DFT results

AgO2 in Cmcm by vdW-DF => heat of formation 0.3 eV per atom
Sr₂ZrSnO₆ in Fm-3m by r2SCAN (remark: doubtful: it includes the strain energy of another functional's geometry) => heat of formation -3.1 eV per atom
WMoCSi in P3m1 by r2SCAN => heat of formation 0.0 eV per atom
Zr₂S₃Se in P3m1 by PET-OMat-S+D3(BJ) (machine-learned potential) => heat of formation -1.6 eV per atom
Li₂Ta₂P₃Cl₃ in Amm2 by MACE-MPA-0 (machine-learned potential) (remark: doubtful: it relaxed to a cell whose proportions differ from the given one's by over 8%) => heat of formation -0.6 eV per atom
CsBiO2 in P4mm by PBE (remark: doubtful: it includes the strain energy of another functional's geometry) => heat of formation -1.1 eV per atom
RbAu₃O₂ in P-3m1 by PBE+D3 (remark: doubtful: it includes the strain energy of another functional's geometry) => heat of formation -0.2 eV per atom
PbZnO2 in Pmma by rev-vdW-DF2 => heat of formation -1.2 eV per atom
WTi₃Se₂Te₆ in P3m1 by rev-vdW-DF2 => heat of formation -0.6 eV per atom
Al₅InP₄As₂ in Cm by LDA => heat of formation -0.5 eV per atom
Mn₄InAlB₄ in Cmmm by PBEsol (remark: doubtful: it relaxed to a cell whose proportions differ from the given one's by over 8%) => heat of formation -0.4 eV per atom
WReSe₄ in P2₁/m by r²SCAN+rVV10 (remark: doubtful: it includes the strain energy of another functional's geometry) => heat of formation -0.4 eV per atom
SnGe2Sb2S6 in R3m by MACE-MPA-0 (machine-learned potential) (remark: doubtful: it includes the strain energy of another functional's geometry) => heat of formation -0.2 eV per atom
wurtzite beryllium sulfide by PBEsol => heat of formation -1.1 eV per atom [expt.: BeS (F-43m): formation enthalpy = -233 kJ/mol, or -1.21 eV/atom (298 K, thermochemical tables)]
YScInN₃ in Imm2 by LDA (remark: doubtful: it includes the strain energy of another functional's geometry) => heat of formation -1.4 eV per atom
Al₄AsPSb₂ in Pm by PBE+D3 => heat of formation -0.3 eV per atom